With HSE06, we obtain for Ta₂Ca₂O₇ [Fd-3m] a total magnetic moment per atom of 0.00 Bohr magnetons per atom. With r2SCAN, we obtain for the (100) surface plane of Au₅Ag [C2/m] an E_vac − E_F of 5.06 eV. With r2SCAN+U, we obtain for spinel MnFe2O4 [Fd-3m] a cell volume per atom of 11.1 Å3/atom. Experimentally, it has a volume of 10.96 Å³/atom (diffraction). With r2SCAN, we obtain for ZrSc₂Te₄ [C2/m] a G of 32 GPa and a Young's modulus of 79 GPa. Calculations on the (001) surface plane of NiTaSi [Pnma] (sites: 1) with RPA, on RPBE's structures yield a RPA adsorption energy of H of -0.89 eV. Calculations on the (0001) surface plane of SnIn₂ZnO₆ [R3] with r2SCAN (remark: may be polar) yield a surface energy σ of 1.18 J/m^2. With HSE06+D3, we obtain for InScS₃ [I4₁/amd] a theoretical band gap E_g of 2.49 eV. With r2SCAN+U+rVV10, we obtain for V₂TiO₄ [P-1] a ΔH_f of -2.64 eV/atom. With r2SCAN+U, we obtain for the (100) surface plane of Mo₂CrLiO₈ [P-1] a surface energy σ of 0.52 J/m^2. Calculations on GaMn₂TiC₂ [P6₃/mmc] with r2SCAN yield a density ρ of 6.34 g/cc, an E_hull (compound itself excluded from the hull) of -1 meV per atom, an E_coh of 5.31 eV/atom and a N(E_F) of 0.40 per eV per atom. With r2SCAN+rVV10, we obtain for GaHg₂AgTe₄ [I-42m] a bulk modulus B of 46 GPa. With r2SCAN, we obtain for Re₂WTi [Fm-3m] a density ρ of 16.58 g/cc, an E_hull (compound itself excluded from the hull) of -70 meV per atom, an E_coh of 7.33 eV/atom and a N(E_F) of 0.27 per eV per atom. With r2SCAN, we obtain for Mn₂ErSi₂ [I4/mmm] (remark: 4f moments left out) a maximum local moment m_max of 2.36 μB, a net magnetization of 0.00 T, an abs((N_↑ − N_↓)/(N_↑ + N_↓)) at E_F of 0.00 % and an energy of the lowest non-ferromagnetic order relative to the ferromagnetic state of -30 meV per magnetic atom. Experiment gives it an ordered moment of 8.9 μB (for Er). With r2SCAN, we obtain for ZnNiY₂ [Fm-3m] a density ρ of 6.03 g/cc, an E_hull (compound itself excluded from the hull) of 51 meV per atom, an E_coh of 3.92 eV/atom and a N(E_F) of 0.54 per eV per atom. Calculations on CrBi₂₄Sb₇Te₄₈ [Cm] with r2SCAN+rVV10 yield a cell volume per atom of 35.5 Å3/atom. With r2SCAN+rVV10, we obtain for the (010) surface plane of orthorhombic SnSrO₃ [Pnma] (remark: from the mean of two faces 1.8 eV apart; about 1.9 eV more on a face of like energy) a semilocal electron affinity χ = E_vac − E_C of 2.67 eV and an ionization potential (semilocal DFT) of 5.38 eV. Experimentally, SnSrO3 (Pnma) has an ionisation energy of 8.024 eV (film, 11 nm, in situ UPS). Calculations on Be₂PN₃ [Cmc2₁] with QSGW with the vertex yield a quasiparticle band gap from QSGW including vertex corrections of 7.76 eV and an E_g^dir (QSGW + vertex) of 7.90 eV. With r2SCAN, we obtain for V₂SrO₆ [Pnma] a bulk modulus B of 84 GPa. Calculations on tetradymite-type Bi2Te2Se [R-3m] with vdW-DF-cx yield a density ρ of 7.80 g/cc and an E_hull (compound itself excluded from the hull) of -12 meV per atom. Measurements on it find a density of 7.5 g/cm³ (kawazulite). Calculations on SbO₅P [C2/c] with HSE06 yield a ΔH_f of -1.83 eV/atom. Calculations on TiZr₄Pb₅O₁₅ [Cm] with r2SCAN yield a density ρ of 7.80 g/cc, an E_hull (compound itself excluded from the hull) of 34 meV per atom and an E_coh of 6.04 eV/atom. With HSE06, we obtain for TaAl₃Sr₃Si₂O₁₄ [P321] a theoretical band gap E_g of 6.41 eV. Calculations on WMo3 [Fm-3m] with r2SCAN yield a ΔH_f of -0.01 eV/atom. With r2SCAN+rVV10, we obtain for Ba₅Nb₂O₁₁ [C2/c] a total magnetic moment per atom of 0.00 Bohr magnetons per atom.